| crystal | symmetry | system | functional | result | experimental value |
|---|---|---|---|---|---|
| Li2SnSe3 | Cc | - | r2SCAN meta-GGA | electronic contribution to the dielectric constant from r2SCAN 5.20 | - |
| Ca4NF5 | P2/m | - | r2SCAN+rVV10 | ΔH_f -3.45 eV per atom | - |
| YMgAg | P-62m | (21-30) surface | r2SCAN meta-GGA | surface energy σ 1.10 J m⁻² | - |
| Ra5Ga6O14 | Cmc21 | - | DD-RSH-CAM with spin-orbit coupling | calculated DD-RSH-CAM minimum direct gap minus fundamental gap 0.13 eV | - |
| beta-As2Te3 | R-3m | - | rev-vdW-DF2 | surface energy weighted by Wulff facet area fractions 0.30 J m⁻²; surface area fraction of the dominant form on the equilibrium crystal shape 32 %; flatness of the equilibrium crystal habit 1.7; elongation of the crystal's equilibrium form 1; particle sphericity from the Wulff construction 0.90; E_form (5 nm NP) 0.065 eV per atom | - |
| CuAuInGaTe4 | I-4 | - | HSE06+D3 | magnetization M 0.00 μB/atom | - |
| Li10SiP2S12 | P1 | - | a calculation of effective masses (r2SCAN on HSE06's structure, without spin-orbit coupling) | electron density-of-states effective mass 0.77 m0; density of states effective mass of holes m_dh 9.19 m0; average hole effective mass 13.40 m0; minimum CB to CB+1 separation ΔE_min around the CBM 0.37 eV; electron effective mass in the lightest direction 0.72 m0; maximum directional electron effective mass 1.00 m0 | - |
| BaMnSbF | P4/nmm | - | r2SCAN+rVV10 | maximum local magnetic moment 4.17 μ_B; magnetization 0.00 T; energy change from FM to the most stable non-FM ordering -328 meV per magnetic atom | ordered moment 3.66 μB (for Mn, at 4 K, by neutron diffraction, on a powder) |
| Ni2MnGa | I4/mmm | - | r2SCAN+rVV10 | V/N 11.8 A^3/atom | - |
| Bi2OSe2 | R-3m | (0001) face | r2SCAN+rVV10 | E_vac − E_VBM (semilocal DFT) 5.32 eV; electron affinity E_ea calculated with a semilocal XC functional 5.10 eV | - |
| ZrNiGa | P-62m | - | r2SCAN meta-GGA | ρ 7.82 g/cm³; energy above the convex hull of competing phases -45 meV per atom; cohesive energy 5.09 eV per atom; density of states at the Fermi energy 0.29 per eV per atom | - |
| Co2MnAl | Fm-3m | (110) surface | r2SCAN meta-GGA | energy of carbon adsorption with the regularized-restored SCAN (r²SCAN) functional 1.343 eV; r²SCAN adsorption energy of CH3 -0.06 eV; r²SCAN adsorption energy difference ΔE_C − ΔE_CH3 1.41 eV | - |
| wolframite InTaO4 | P2/c | - | r2SCAN+rVV10 | energy separation to the next conduction band at the CBM 0.53 eV; smallest energy separation to the next band among states near the valence band maximum 0.04 eV; hole effective mass in the lightest direction 2.43 m0; effective hole mass m_h* along the direction of largest mass 3.27 m0; magnitude of the exchange splitting of the valence band edge 0.00 eV; VB1–VB2 splitting at the VBM 0.25 eV | - |
| Zn3SeS2 | Cc | - | DD-r2SCANH with spin-orbit coupling | calculated energy band gap 3.49 eV | - |
| Co7Ni2 | P-31m | - | r2SCAN meta-GGA | shear modulus 99 GPa; E 258 GPa | - |
| Bi12SnO20 | I23 | S in an interstitial position (S_i) | r2SCAN, against HSE06's band edges | donor level below the CBM 1.55 eV; energy of the defect's acceptor level (E_VBM = 0) 2.13 eV; depth of the defect's deepest level from the nearer band edge 1.55 eV | - |